DFT results

spinel CoCr2O4 (space group #227), (001) biaxial strain, ε = -2.4% by rigid-ion Morse (force field) => volume 10.3 Å³/atom; vs experiment: unstrained CoCr2O4 (Fd-3m): volume = 10.34 Å³/atom (diffraction)
ordered Ga0.75Al0.25N (space group #156) by GFN1-xTB (tight binding) => volume 12.8 Å³/atom
hexagonal CdSe, under uniaxial strain of +1% in the [0001] direction by PBEsol => mean transverse strain -0.320 %
In2CO (space group #156) by SevenNet-0 (machine-learned potential) (remark: without LO-TO splitting) => top optical phonon 568 cm-1
altaite (PbTe), under an applied pressure of 0.5 GPa by PET-OMAD-S (machine-learned potential) => volume 33.0 Å³/atom; vs experiment: PbTe (Fm-3m) at ambient pressure: volume = 33.73 Å³/atom (diffraction)
L10-ordered MnGa by PBEsol => net moment 1.20 μB/atom
TiNb7 (space group #10), cell parameters taken from TiMo7 by PBE => density of states within about 0.2 eV of the Fermi level 1.330 states/eV per atom
Au3NbSe3S (space group #160) by RPBE (remark: doubtful: it includes the strain energy of another functional's geometry) => energy of formation -0.36 eV/atom
SnZr2CGe2 (space group #119), (001) biaxial strain, ε = -3% by LAK => volume 24.3 Å³/atom
ordered Ga0.25Al0.75N (space group #6), (010) biaxial strain, ε = -1% by PBE+D4 => calculated band gap 3.62 eV; vs experiment: Ga0.25Al0.75N (alloy, P63mc): band gap = 5.2 eV (film, doped, 295 K, photoluminescence)
AgInO2 (space group Pmma) by PBE (remark: doubtful) => density of states within about 0.2 eV of the Fermi level 0.110 states/eV per atom
ordered Cs0.5Li1.5S (space group #164) by HSE06 => calculated band gap 3.56 eV
Sn2CGe (space group #156) by PBE => volume 22.7 Å³/atom
In3Ga3P5As (space group #156) by PBE => bulk modulus 63 GPa
Li8PtO6 (space group #148), under an applied pressure of 2.5 GPa by PBEsol (remark: without LO-TO splitting) => top optical phonon 683 cm-1
HfSiO4 (space group #65), cell parameters taken from TiSiO4 by PBEsol (remark: without LO-TO splitting) => top optical phonon 982 cm-1; vs experiment: unstrained HfSiO4 (I41/amd): highest zone-centre phonon = 1022 cm⁻¹ (powder, Raman spectroscopy)
W7Co (space group Im-3m) by PET-OMat-S (machine-learned potential) => volume 15.6 Å³/atom
AgCuAl2 (space group #99), under uniaxial strain of -1.5% in the [100] direction by PBEsol => volume 14.8 Å³/atom
Ga3Al3As5Sb (space group Cm), -1% biaxial strain in the (001) plane by HSE06@PBE => calculated smallest direct gap 1.310 eV
Pb2AlBiO6 (space group #225), under an applied pressure of 12 GPa by r2SCAN (remark: doubtful) => hole mass (harmonic mean over directions) 0.587 m_e
SnS2O6 (space group #205) by PBEsol => volume 14.2 Å³/atom
C15 ScAl2 by LAK (remark: doubtful: it includes the strain energy of another functional's geometry) => energy of formation -0.54 eV/atom; vs experiment: formation enthalpy = -0.4892 eV/atom (reaction calorimetry)
CuCrO4, 2D slab by RPBE (remark: doubtful) => largest spin moment on one atom 0.426 μB
hexagonal WC (space group P-6m2), -3% biaxial strain in the (0001) plane, other dimensions held by PBE => lowest optical phonon at the zone centre (negative if imaginary) 620.0 cm⁻¹
HfZrS2Se2 (space group #8), uniaxial [001] strain of +2.25%, laterally clamped by GW (G0W0@PBE) => calculated smallest direct gap 1.266 eV
InBN2 (space group #156) by r2SCAN => lowest optical phonon at the zone centre (negative if imaginary) 119.5 cm⁻¹
LaMn3B4O12 (space group #155) by PBE+U => lattice constant a 9.745 Å, lattice constant c 7.883 Å
HfMoO5 (space group C2), at 8 GPa by PBEsol => volume 11.4 Å³/atom
SnVGe2 (space group #115), cell parameters taken from SnSiGe2 by vdW-DF-cx => density of states within about 0.2 eV of the Fermi level 0.728 states/eV per atom, mean Fermi velocity 2.218 10⁵ m/s, spin polarisation near the Fermi level 80.97 %, largest spin moment on one atom 1.161 μB
Cu2ZrP2 (space group #164), under uniaxial strain of +2.4% in the [0001] direction by PBEsol => volume 15.1 Å³/atom
Y3Co13Si2 (space group P6/mmm) by PBE => net moment 0.81 μB/atom
WMoS3Se (space group #156) by PBE0@PBE => calculated band gap 1.86 eV